According to r2SCAN-L, alpha-Cd₃P₂ has a ΔHf of -0.14 eV atom⁻¹. Experimentally, it has a formation enthalpy of -113 kJ/mol (298 K).

According to hybrid DFT (HSE06), Te-I has a calculated direct band gap of 0.96 eV. Experiment gives it a band gap of 0.34 eV (298 K).

At the B3LYP level, KF (potassium fluoride) (space group #225) shows a maximum phonon frequency at Γ with the non-analytical term correction of 312 cm^-1 and a longitudinal optical phonon frequency at the Γ point of 312 cm^-1. As measured, KF (Fm-3m) has a zone-centre LO phonon of 326 cm⁻¹ (cubic).

At the HSE06+D3 level, c-Zr3N4 (space group I-43d) shows a volume per atom of 10.6 Å³/atom. Experiment gives it a volume of 10.94 Å³/atom (diffraction).

At the r2SCAN+rVV10 level, orthorhombic InO₄V shows an a-axis length of 5.743 Å, a cell length b of 8.435 Å and a lattice constant c of 6.609 Å. Experimentally, it has a = 5.733, b = 8.501, c = 6.559 Å (powder XRD, on the paper's own axes).

At the r2SCAN, corrected for spin-orbit coupling level, BiMn2O5 (space group Pbam) shows a ΔHf of -1.81 eV atom⁻¹.

At the DFT-PBE level, cubic Co₃O₄ shows a bulk elastic modulus of 206 GPa. As measured, it has a bulk modulus of 190.5 GPa (polycrystal, 295 K, resonant ultrasound spectroscopy).

At the hybrid DFT (HSE06) level, GdScS₃ (gadolinium scandium sulfide) (space group #62) (r2SCAN-optimized structure) shows a calculated VBM–CBM gap of 2.82 eV. When it is measured, the band gap is 2.1 eV (optical band gap).